Computed values

| Formula | Space group | System | Functional | Remark | Result | experimental value |
|---|---|---|---|---|---|---|
| BFe2 | I4/mcm | FM configuration | PBEsol+SOC | - | density of states within about 0.4 eV of the Fermi level 0.868 states/eV per atom; largest spin moment on one atom 1.708 μB; largest orbital moment on one atom, in size 0.039 μB | BFe2 (tetragonal CuAl2-type, I4/mcm): ordered moment = 1.9 μB (for Fe) |
| Co4Ga2MnV | R-3m | +3% biaxial strain in (0001), no Poisson relaxation | DFT (r2SCAN) | doubtful | density of states within about 0.4 eV of the Fermi level 0.637 states/eV per atom; spin polarisation near the Fermi level 11.10 %; largest spin moment on one atom 3.479 μB; energy relative to the unstrained cell 27.84 meV/atom; mean in-plane stress, positive in tension 11.60 GPa | - |
| CrPd4Au3 | I4/mmm | no spin | r²SCAN-L | - | density of states within about 0.4 eV of the Fermi level 1.228 states/eV per atom; energy relative to the ferromagnetic start 1401 meV per Cr atom | - |
| Al8Eu2Ge3Rh2Si | I4mm | at a pressure of 4 GPa | DFT (r2SCAN) | - | density of states within about 0.4 eV of the Fermi level 0.456 states/eV per atom; largest spin moment on one atom 6.472 μB | - |
| Hf2NbS10Zr2 | P3m1 | biaxial ε_∥ = +0.5%, (0001) plane | HSE06+D3(BJ) | - | density of states within about 0.4 eV of the Fermi level 0.129 states/eV per atom | - |
| Hf3Se5Te3Ti | P3m1 | ε_[1-100] = +0.8%, uniaxial | rev-vdW-DF2 | doubtful | density of states within about 0.4 eV of the Fermi level 0.319 states/eV per atom | - |
| FeMnSn | Pnma | biaxial ε_∥ = -2.4%, (001) plane | hybrid DFT (HSE06) | - | density of states within about 0.4 eV of the Fermi level 0.321 states/eV per atom; spin polarisation near the Fermi level -23.64 %; largest spin moment on one atom 3.787 μB | - |
| CrMoP2 | P-6m2 | P-6m2 order with 12% unlike pairs | rev-vdW-DF2 | - | density of states within about 0.4 eV of the Fermi level 0.556 states/eV per atom | - |
| C7Si2Ti2W3 | R3m | ε_[0001] = -2%, uniaxial | DFT (PBEsol) | - | density of states within about 0.4 eV of the Fermi level 0.389 states/eV per atom; energy relative to the unstrained cell 3.663 meV/atom; uniaxial stress, positive in tension -5.020 GPa | - |
| Co10NiPtAl4 | Imm2 | -3% uniaxial strain along [100] | DFT (PBEsol) | - | density of states within about 0.4 eV of the Fermi level 1.194 states/eV per atom; spin polarisation near the Fermi level -60.67 %; largest spin moment on one atom 1.358 μB; energy relative to the unstrained cell 7.583 meV/atom; uniaxial stress, positive in tension -7.418 GPa | - |
| AgCu2O4 | Imma | - | AM05 | - | density of states within about 0.4 eV of the Fermi level 0.459 states/eV per atom | - |
| Hf4Se7Te | P3m1 | on the lattice of Pt4Se7Te | N12 | - | density of states within about 0.4 eV of the Fermi level 0.220 states/eV per atom | - |